Calculations on CaZnO₂ in No. 187 with DFT (PBE) yield an atomic volume of 14 A^3/atom.

Calculations on Sr₂TiRuO₆ in No. 123 with r2SCAN meta-GGA yield an atomic volume of 12 A^3/atom.

Calculations on Mg₄HfSiO₈ in No. 216 with MACE-MPA-0+D3(BJ) (machine-learned potential) yield an atomic volume of 11 A^3/atom.

Calculations on ilmenite CdTiO3 in R-3 with DFT (PBEsol) yield an atomic volume of 12 A^3/atom. Experiment gives CdTiO3 (R-3) a volume of 11.85 Å³/atom (diffraction).

With DFT (PBEsol), we obtain for B11 TiCu an atomic volume of 14 A^3/atom. In the lab, it shows a volume of 14.22 Å³/atom (diffraction).

With PBE+D3(BJ), we obtain for W₃MoSe₈ in No. 44 (biaxially strained by -1% in the (001) plane) an atomic volume of 19 A^3/atom.

With rigid-ion Morse (force field), we obtain for cubic BaZrO3 in Pm-3m (-1.2% uniaxial strain along [001]) an atomic volume of 15 A^3/atom. Experimentally, unstrained BaZrO3 (Pm-3m) has a volume of 14.73 Å³/atom (diffraction).

Calculations on Ca₅Ni₂Cd in No. 140 with DFT (PBE) yield an atomic volume of 27 A^3/atom.

With PET-OMAD-S (machine-learned potential), we obtain for CdPbSeTe in R3m an atomic volume of 35 A^3/atom.

With r2SCAN meta-GGA, we obtain for Bi2Ru2O7 in Fd-3m an atomic volume of 12 A^3/atom.

Calculations on HfSi₂O₆ in No. 21 with MACE-MPA-0 (machine-learned potential) yield an atomic volume of 17 A^3/atom.

Calculations on Sn₂SSe₃ in No. 156 with r²SCAN+rVV10 yield an atomic volume of 24 A^3/atom.

With DFT-LDA, we obtain for SnMgO₂ in No. 99 an atomic volume of 17 A^3/atom.

Calculations on open-framework Si (Si24) in Cmcm (-3% biaxial strain in the (100) plane) with SevenNet-0 (machine-learned potential) yield an atomic volume of 21 A^3/atom. As measured, unstrained Si (Fd-3m) has a volume of 20.02 Å³/atom (298 K, diffraction).

Calculations on KInClBr in No. 38 with optB88-vdW yield an atomic volume of 32 A^3/atom.

With DFT (PBEsol), we obtain for Mn5FeSn2 in Amm2 (+2% uniaxial strain along [010]) an atomic volume of 13 A^3/atom.

Calculations on Li₄NH in No. 88 with PBE+D3(BJ) yield an atomic volume of 9 A^3/atom. When it is measured, the volume is 9.79 Å³/atom (293 K, diffraction).

With SevenNet-0 (machine-learned potential), we obtain for ζ-Nb₂O₅ an atomic volume of 13 A^3/atom. In experiments on Nb2O5 (C2/c), the volume is 11.91 Å³/atom (diffraction).

With PET-MAD-S 1.6+D3(BJ) (machine-learned potential), we obtain for SnGeO₄ in No. 65 (+0.8% [100] uniaxial strain) an atomic volume of 11 A^3/atom.

Calculations on Pb₃Sn₂TiO₉ in No. 6 with MACE-MPA-0 (machine-learned potential) yield an atomic volume of 14 A^3/atom.

Calculations on CoPd in C2/m with MEAM (force field) yield an atomic volume of 13 A^3/atom.

Calculations on SnGe₂SeTe₂ in No. 44 (biaxially strained by +2.4% in the (001) plane) with DFT (PBE) yield an atomic volume of 29 A^3/atom.

Calculations on LaSbAl₂O₆ in No. 121 with r2SCAN meta-GGA yield an atomic volume of 11 A^3/atom.

With DFT (PBEsol), we obtain for InAuO in No. 123 an atomic volume of 17 A^3/atom.